Q: What does rev-vdW-DF2 give for Li2CuSb [F-43m]?
A: The atomic volume is 16.1 Å^3/atom.

Task: estimate the MACE-MPA-0 (machine-learned potential) result for SnGeSi6 [Cm].
Answer: ΔHf 0.06 eV per atom

Q: What does hybrid DFT (HSE06) give for CaAl2PtPb [Fmm2]?
A: The atomic volume is 21.7 Å^3/atom.

Q: What does SevenNet-l3i5 (machine-learned potential) give for La2Cu2GeSn [P-6m2]?
A: The atomic volume is 23.7 Å^3/atom.

Q: What does DFT-PBEsol give for TlInBr3 [R3]?
A: The ε∞ (isotropic average) is 5.591 and the mean long-wavelength refractive index is 2.365.

Q: What does DFT (r2SCAN) give for Ta3RuV2N6 [P-6]?
A: The ΔHf is -0.82 eV per atom.

Task: estimate the DFT (r2SCAN) result for Ge4Si3C [Pm] (-2.4% biaxial strain in the (100) plane).
Answer: maximum first-shell Si–neighbour separation r_max 2.459 Å and out-of-plane strain ε⊥ for the (100) orientation 1.023 %

Task: estimate the hybrid DFT (HSE06) result for CaLaAsTe [R3m].
Answer: calculated band gap 1.30 eV

Q: What does hybrid DFT (HSE06) give for SrPt2In2 [I4/mmm]?
A: The atomic volume is 23.3 Å^3/atom.

Q: What does N12 give for MgTi2Mo [P4/mmm]?
A: The lowest q = 0 optical phonon frequency ν_opt (minus sign if imaginary) is 116.0 cm^-1.

Q: What does DFT (r2SCAN) give for ZrNbVN3 [Cm]?
A: The room-temperature resistivity is 47.7 uOhm cm.

In the lab, SrZn2 (Imma) shows a volume of 24.28 Å³/atom (diffraction).
Task: estimate the SevenNet-0 (machine-learned potential) result for SrZn2 [P6/mmm].
Answer: atomic volume 25.9 Å^3/atom